1. C₂H₆Zn (P2₁/c, No. 14), under 1 GPa: r²SCAN+D3(BJ) average volume per atom 8.6 Å³/atom
2. Ti₅C₃P₂ (R3̄m, No. 166): r2SCAN average volume per atom 12.1 Å³/atom
3. BaCu2O2 (I41/amd), +1.5% biaxial strain in the (110) plane: PET-OMAD-S (machine-learned potential) average volume per atom 16.3 Å³/atom [experiment: unstrained BaCu2O2 (I41/amd): volume = 16.48 Å³/atom (diffraction)]
4. Al3S2 (R-3m): MACE-MPA-0 (machine-learned potential) average volume per atom 16.9 Å³/atom
5. Zr₂TiCo₂Si₃ (Cmc2₁, No. 36), -1% (001) biaxial strain: HSE06 average volume per atom 14.4 Å³/atom
6. AgCd₂AlS₄ (I4̄2m, No. 121): PBEsol average volume per atom 22.7 Å³/atom
7. MgHg₂Be₂S₅ (I4̄m2, No. 119): PBEsol average volume per atom 19.8 Å³/atom
8. Hf₅IrGa₂ (I4/mmm, No. 139): r2SCAN average volume per atom 18.6 Å³/atom
9. ordered Sn₀.₅Ge₀.₁₂₅Si₀.₃₇₅ (P3m1, No. 156), under 2 GPa: GFN1-xTB (tight binding) average volume per atom 26.0 Å³/atom
10. Ta₅Au₃ (P4/mmm, No. 123): r2SCAN average volume per atom 17.5 Å³/atom
11. RbYbSe₂ (R3̄m, No. 166), +1% (0001) biaxial strain: PBEsol (remark: doubtful: two programs disagree under PBEsol) average volume per atom 30.0 Å³/atom
12. ordered InP₀.₂As₀.₈ (Imm2, No. 44), +1.5% (100) biaxial strain: PET-OMat-S (machine-learned potential) average volume per atom 29.6 Å³/atom
13. W₂VS₄Se₂ (P3m1, No. 156), spin-restricted: rev-vdW-DF2 average volume per atom 19.1 Å³/atom
14. NiAgCu₆ (Pmm2, No. 25), +2% (010) biaxial strain: MACE-MPA-0 (machine-learned potential) average volume per atom 13.0 Å³/atom
15. Pb₇HgSe₇Te (P3m1, No. 156): r2SCAN average volume per atom 36.2 Å³/atom
16. PbCdSe₂ (P6₃mc, No. 186), [112̄0] axis strained uniaxially by -3%: PET-OMAD-S (machine-learned potential) average volume per atom 29.2 Å³/atom